First-principles data

- AlLu3O6 (Cmc21): r²SCAN magnetic moment 0.00 μB/atom
- In2Se4Te (I4/m): HSE06 theoretical smallest direct band-gap energy Eg,dir 2.21 eV, bandgap calculated with spin–orbit coupling (SOC) 2.04 eV
- GeMnZr (P63mc): r²SCAN K0 113 GPa
- O3Si2Te (P21), (011)-oriented surface: r2SCAN+rVV10 surface energy σ 1.18 J/m2
- C6Sn4Ti9 (P-3m1), (0001)-oriented surface: r²SCAN vacuum work function 4.99 eV
- HfMgSe3 (R-3): r²SCAN K0 66 GPa
- Ir4Na2Si4Th (I4/mmm): r²SCAN formation energy -0.75 eV/atom
- Si9Se2 (P-4m2): r2SCAN+rVV10 magnetic moment 0.00 μB/atom
- Ge53Pb (F-43m), (100)-oriented surface: r²SCAN surface energy σ 1.14 J/m2
- titanium nitride (P63/mmc): r²SCAN volume per atom 9.6 Å³ per atom [measured: TiN (Fm-3m): volume 9.49 Å³/atom (diffraction)]
- orthorhombic palladium disulfide (Pbca): r2SCAN+rVV10 theoretical density 4.95 g cm⁻³, E_hull (compound itself excluded from the hull) -30 meV/atom, cohesion energy 3.88 eV/atom [measured: density 4.75 g/cm³]
- HoLi2Te4Y (P-3m1): r2SCAN+rVV10 K0 36 GPa